[DFT-LDA] LaH2F (space group P6/mmm), [11-20] axis strained by +1.6%, remaining dimensions unchanged: computed minimum direct band gap = 1.658 eV
[DFT (PBE)] GeSiO4 (space group F-43m): computed minimum direct band gap = 4.072 eV
[HSE06@PBE] Al4PAs2Sb (space group Pmm2): computed minimum direct band gap = 1.416 eV
[DFT (PBE)] rhombohedral perovskite potassium niobate, [11-20] axis strained uniaxially by -1%: computed minimum direct band gap = 2.826 eV
[DFT (PBE)] lithium niobate-type FeTiO3, [0001] axis strained uniaxially by +2.4% (remark: doubtful: the gap is so narrow that the bands may be crossed or inverted): computed minimum direct band gap = 0.278 eV
[HSE06@PBE] Hg2PbSeTe2 (space group Imm2): computed minimum direct band gap = 0.939 eV
[WC] NaAsSeTe (space group R3m), on the lattice of NaSbSeTe: computed minimum direct band gap = 1.020 eV
[PBE0@PBE] SnPb2I6 (space group P3m1), +4.5% biaxial strain parallel to (0001): computed minimum direct band gap = 3.311 eV
[HSE06 hybrid DFT] HfSnO4 (space group Cmmm), +3% biaxial strain in the (001) plane, other dimensions held: computed minimum direct band gap = 3.401 eV
[PBEsol0] ScBiO4 (space group I-4): computed minimum direct band gap = 4.746 eV
[HSE06 hybrid DFT] AlGaMgSe4 (space group I-4), at p = 4 GPa: computed minimum direct band gap = 3.502 eV
[HSE06@PBE] SiO2 (silica) (space group P6422), [1-100] axis strained uniaxially by -1.2%: computed minimum direct band gap = 7.552 eV; vs measured: unstrained SiO2 (P42/mnm): optical gap = 8.75 eV (single crystal, 290 K, optical absorption threshold)
[HSE06@PBE] InPS4 (space group I-4), [100] axis strained uniaxially by +2%: computed minimum direct band gap = 3.451 eV; vs measured: unstrained InPS4 (I-4): band gap = 3.44 eV
[HSE06@PBE] ZnSnO3 (zinc metastannate) (space group R32), with the lattice vectors of CdSnO3: computed minimum direct band gap = 2.240 eV; vs measured: unstrained ZnSnO3 (R-3): band gap = 3.7 eV (powder, optical absorption)
[r2SCAN meta-GGA] SnPtS2Se2 (space group P3m1), +1.12% shear strain between [11-20] and [0001]: computed minimum direct band gap = 1.184 eV
[r2SCAN+D3(BJ)] Al3GaCdZnO8 (space group R3m): computed minimum direct band gap = 3.593 eV
[HSE06@PBE] Ge8Se3Te5 (space group Cm), +3% biaxial strain parallel to (001): computed minimum direct band gap = 0.769 eV
[GW (G₀W₀@PBE)] diamond (carbon), -0.5% biaxial strain parallel to (001): computed minimum direct band gap = 7.364 eV; vs measured: unstrained C (diamond, Fd-3m): smallest direct gap = 7.3 eV (Γ25'v to Γ15c)
[DFT (PBEsol)] Ga2In4P3As3 (space group Cm): computed minimum direct band gap = 0.167 eV
[TPSS] HfZrO4 (HZO) (space group I41/a): computed minimum direct band gap = 4.497 eV
[r2SCAN meta-GGA] rock-salt SrS (space group Fm-3m), at 4.5 GPa: computed minimum direct band gap = 3.226 eV; vs measured: SrS (NaCl structure, Fm-3m) at ambient pressure: smallest direct gap = 4.83 eV (2 K, at X)
[HSE06@PBE] Sn2S3Se (space group Pmc21): computed minimum direct band gap = 1.535 eV
[HSE06@PBE] WZ gallium arsenide: computed minimum direct band gap = 1.116 eV; vs measured: GaAs (zincblende, F-43m): band gap = 1.43 eV
[LDA+SOC] AlBN2 (space group P-6m2): computed minimum direct band gap = 2.301 eV